DFT results

Crystal	Symmetry	Case	experimental value	Theory	Remark	Result
Ba (barium metal)	Im3̄m, #229	under 1.5 GPa pressure	Ba (Im-3m) at ambient pressure: C44 = 9.5 GPa (single crystal), longitudinal speed of sound = 2.16 km/s, Debye temperature = 110 K (low temperature); Ba (W type (bcc), Im-3m) at ambient pressure: transverse speed of sound = 1.16 km/s; Ba (bcc (A2), Im-3m) at ambient pressure: Poisson's ratio = 0.276	LDA	-	elastic constant C44 13.69 GPa; Poisson's ratio (Hill average) 0.269; longitudinal speed of sound in a polycrystal 2.175 km/s; transverse speed of sound in a polycrystal 1.223 km/s; elastic Debye temperature 111.8 K
alpha-beryllium sulphate	-	-	-	GGA-PBEsol	-	elastic constant C33 92.87 GPa; elastic constant C44 34.03 GPa; Poisson's ratio (Hill average) 0.116; longitudinal speed of sound in a polycrystal 5.571 km/s; transverse speed of sound in a polycrystal 3.671 km/s; elastic Debye temperature 525.0 K
beta-Sn	I41/amd	at 4.5 GPa	-	LDA+SOC	-	density of states within about 0.2 eV of the Fermi level 0.427 states/eV per atom; mean Fermi velocity 13.11 10⁵ m/s
Ni₃O₂	R3̄m, #166	-	-	PET-OMAD-S (machine-learned potential)	without LO-TO splitting	top optical phonon 687 cm-1
PdBe	Pm3̄m, #221	lattice parameters set to PdCu values	-	PET-OMAD-S (machine-learned potential)	-	shear modulus (Hill average) 31.86 GPa; Young's modulus (Hill average) 84.74 GPa; elastic constant C11 106.8 GPa; elastic constant C12 71.17 GPa; elastic constant C44 46.99 GPa; Poisson's ratio (Hill average) 0.330
B₂AsSb	R3m, #160	-0.75% [0001] uniaxial strain	-	GGA-PBEsol	-	hole mass (harmonic mean over directions) 0.222 m_e; shear modulus (Hill average) 102.1 GPa; Young's modulus (Hill average) 239.2 GPa; elastic constant C11 262.3 GPa; elastic constant C12 51.68 GPa
NbO (niobium monoxide)	Pm3̄m, #221	under 6 GPa pressure	-	PET-OMAD-S (machine-learned potential)	-	shear modulus (Hill average) 125.2 GPa; Young's modulus (Hill average) 324.5 GPa; elastic constant C11 533.7 GPa; elastic constant C12 130.6 GPa; elastic constant C44 90.15 GPa; Poisson's ratio (Hill average) 0.296
Zr₂RuC	P6₃/mmc, #194	-	-	PET-MAD-S 1.6 (machine-learned potential)	-	bulk modulus 175 GPa
RhGa₃	Pm3̄m, #221	-	-	r²SCAN	-	density of states within about 0.2 eV of the Fermi level 0.525 states/eV per atom
CaGaSiH	P3m1	-	-	HSE06+D3(BJ)	-	calculated smallest direct gap 1.813 eV
AlBP₂	P4̄m2, #115	-	-	r²SCAN	-	calculated smallest direct gap 1.046 eV
Ti2Cd	I4/mmm	-	a = 2.865, c = 13.42 Å (MoSi2 type)	GGA-PBEsol	-	lattice constant a 2.817 Å; lattice constant c 13.32 Å; density 6.541 g/cm³; mean distance to the nearest neighbour 2.799 Å; shortest distance from Ti to its first shell of neighbours 2.790 Å; longest distance from Ti to its first shell of neighbours 3.083 Å